* monoclinic YScTaNbO8 [P2]: GW (G0W0 from PBE) computed band gap 5.45 eV
* NiCu2Al3, (10-10) film, about 7 Å thick ({211} on the underlying cubic axes), with In for the outermost Al: PBEsol density of states within about 0.2 eV of the Fermi level 0.381 states/eV per atom
* trigonal gallium scandium nitride (GaSc2N3) [P-3m1], (10-10) face, film 8.2 angstroms in thickness: PW91 (remark: doubtful: it includes the strain energy of another functional's geometry) surface energy 2.60 J/m²
* W-Re compound WRe, thin film exposing the (010) face, ≈9-Å-thick layer, film plane {110} in the underlying cubic frame, outermost Re exchanged for Ru: rSCAN work function 5.09 eV
* cubic Mg-Ag compound MgAg [Pm-3m]: MACE-MPA-0 (machine-learned potential) formation energy -0.25 eV per atom; vs experimental value: formation enthalpy = -36.9 kJ/mol (at 273 K, by solution calorimetry)
* In2GaAlN4 [I-4], neutral Al-on-In antisite (site 2 of 2), 32-atom cell, from the pure elements: PBEsol formation energy -2.51 eV
* MnP-type RhGe: PET-OMat-S (machine-learned potential) volume 15.5 Å³ per atom; vs experimental value: volume = 15.01 Å³/atom (diffraction)
* kappa-phase Hf9W4S, neutral S self-interstitial, 28-atom cell, chemical potentials of the pure elements: PET-OMAD-S (machine-learned potential) formation energy -2.74 eV
* monoclinic Co-Pt-Ni compound Co4Pt2Ni [C2/m], (100) face, film 4.2 angstroms in thickness: optB88-vdW density of states within about 0.2 eV of the Fermi level 1.346 states/eV per atom, spin polarisation near the Fermi level -73.41 %, largest spin moment on one atom 1.907 μB
* hexagonal ordered LiSe0.5S0.5 [P6_3mc]: LDA (remark: doubtful: the gap is so narrow that the bands may be inverted) electron effective mass 0.33 electron masses
* tetragonal YTeF [P4/nmm], (100) face, film 12.2 angstroms in thickness: LDA computed band gap 0.93 eV
* LaTaO4 [C2/c], (010) surface, 17.1 Å film: PBEsol electron affinity 3.13 eV
* Cu2Sb-type Fe2As, (100) face, film 9.2 angstroms in thickness: PET-OMat-S (machine-learned potential) surface energy 1.37 J/m²
* alpha-PbO2-type GeO2, (100) face, film 6.6 angstroms in thickness: HSE06@PBE ionization energy 9.77 eV
* wurtzite BP [P63mc], (10-10) surface, 13.9 Å film: LDA electron affinity 4.71 eV
* trigonal ordered GaSe0.25S0.75 [P3m1]: r²SCAN+D3(BJ) computed widest gap near the Fermi level 1.712 eV, computed gap between filled and empty levels 1.712 eV